Simulation summary

Ge1 Sb2 Se1 Te3, isolated sheet, +1.2% in-plane uniaxial strain perpendicular to the shortest lattice vector by PBE (remark: doubtful) => ionization potential 5.80 eV
ZrSnS4 (P-4m2) by PBE (remark: doubtful) => density of states within about 0.2 eV of the Fermi level 0.099 states/eV per atom
sinoite (Si2N2O), +2% axial strain along [001] at fixed cross-section by PBEsol+D3 => energy relative to the unstrained cell 4.110 meV/atom, uniaxial stress, positive in tension 6.032 GPa
Co3 Fe1 Mn1 Pt3 (P4mm), lattice parameters set to MnFeCo3Ni3 values by PBE => mean distance to the nearest neighbour 2.417 Å, mean distance from the Pt site to its 12 nearest neighbours 2.575 Å
Ca1 Hf1 O6 Sc2 (R32) by PBE => mean electron mass 0.54 electron masses
Al6PAs3Sb2 (P3m1), at 4 GPa by HSE06@PBE => calculated smallest direct gap 1.170 eV
γ-TiH (P42/mmc) by revTPSS (remark: doubtful: it includes the strain energy of another functional's geometry) => energy of formation -0.40 eV per atom
Pt1 Se2 Te2 Zr1 (P2/m) by PBE+D3(BJ) => volume 24.5 Å³ per atom
Cu2 La1 Lu1 O4 (C2/m) by SevenNet-0 (machine-learned potential) => shear modulus (Hill average) 24.73 GPa, Young's modulus (Hill average) 68.68 GPa, Poisson's ratio (Hill average) 0.389, longitudinal speed of sound in a polycrystal 4.617 km/s, transverse speed of sound in a polycrystal 1.970 km/s, elastic Debye temperature 260.6 K
Al, under 8 GPa by EAM (force field) => volume 15.1 Å³ per atom [lab value: Al (Fm-3m) at ambient pressure: volume = 16.60 Å³/atom (diffraction)]
As2 Ga3 P1 (P3m1) by PBE => calculated band gap 0.52 eV
Na1 Se2 Y1 (R-3m) by PBE => volume 26.0 Å³ per atom
Au3 Co3 Fe2 (Pmmm), under 16 GPa by PET-OMat-S (machine-learned potential) => volume 12.5 Å³ per atom
Ag by GFN1-xTB (tight binding) => volume 18.9 Å³ per atom [lab value: volume = 16.87 Å³/atom (diffraction)]
Bi1 Ca1 Mg2 P1 (P3m1) by PBE => mean electron mass 0.12 electron masses
O9 Pb3 Ti2 Zr1 (Pm) by LDA => calculated smallest direct gap 2.194 eV
Al2 As1 B1 N4 (Cm) by LDA => calculated smallest direct gap 1.777 eV
Nb2MoReS8 (Pmm2) by GFN1-xTB (tight binding) => volume 16.2 Å³ per atom
ordered Hf0.25Zr0.75N (Cmmm) by PBE => volume 12.0 Å³ per atom
PbSi2C3 (P3m1), at 3 GPa by PBEsol => volume 12.5 Å³ per atom
Bi3 Ge1 Sb1 Te7 (P3m1) by LDA => mean electron mass 0.10 electron masses
HfSiC2 (R3m), -1% biaxial strain in the (0001) plane by PBEsol => volume 12.8 Å³ per atom
Zr3TiS5Se3 (P3m1) by PET-OMAD-S (machine-learned potential) (remark: doubtful: it includes the strain energy of another functional's geometry) => energy of formation -1.41 eV per atom
Li1 O6 Ta1 Te1 (Imma), lattice parameters set to LiBiTeO6 values by AM05 => calculated band gap 2.12 eV